First-principles data

RbScTe2 [R-3m] by r2SCAN → cell volume per atom 34.3 Å^3/atom
KCuFe$_2$S$_4$ (potassium copper iron sulfide) [Pc] by r2SCAN → cell volume per atom 21.5 Å^3/atom
CsUO$_3$Cl [P2$_1$/m] by r2SCAN → cell volume per atom 23.1 Å^3/atom [measured: volume = 22.59 Å³/atom (296 K, diffraction)]
MnAs$_2$O$_6$ [P$\bar{3}$1m] by r2SCAN+U+rVV10 → cell volume per atom 10.4 Å^3/atom
NaLiPtBi [F-43m] by r2SCAN → cell volume per atom 19.1 Å^3/atom
NaNiFeO3 [P21/m] by r2SCAN+U → cell volume per atom 10.1 Å^3/atom
Yb$_2$B$_3$ (ytterbium boride) [Cmcm], spin-paired calculation by r2SCAN → cell volume per atom 14.1 Å^3/atom
K$_3$P (potassium phosphide) [P6$_3$cm] by HSEsol → cell volume per atom 33.9 Å^3/atom
RbAuBi intermetallic [Imma] by r2SCAN+rVV10 → cell volume per atom 34.5 Å^3/atom
CdI2-type VBr$_2$ by r2SCAN+U → cell volume per atom 27.2 Å^3/atom
KLiGa$_2$H$_8$ (potassium lithium gallium hydride) [R$\bar{3}$] by r2SCAN → cell volume per atom 12.9 Å^3/atom
MgThF$_6$ (magnesium thorium fluoride) [R$\bar{3}$], spin-paired calculation by r2SCAN+rVV10 → cell volume per atom 14.6 Å^3/atom
MnAlC$_2$ (manganese aluminum carbide) [P6$_3$/mmc] by r2SCAN → cell volume per atom 8.6 Å^3/atom
Cs$_3$NiO$_4$ (cesium nickel oxide) [I$\bar{4}$2m] by r2SCAN+U → cell volume per atom 24.0 Å^3/atom
Hg3Al2Te6 [C2] by r2SCAN+rVV10 → cell volume per atom 33.1 Å^3/atom
SmZn$_4$As$_4$ (samarium zinc arsenide) [P$\bar{3}$m1] by r2SCAN → cell volume per atom 21.7 Å^3/atom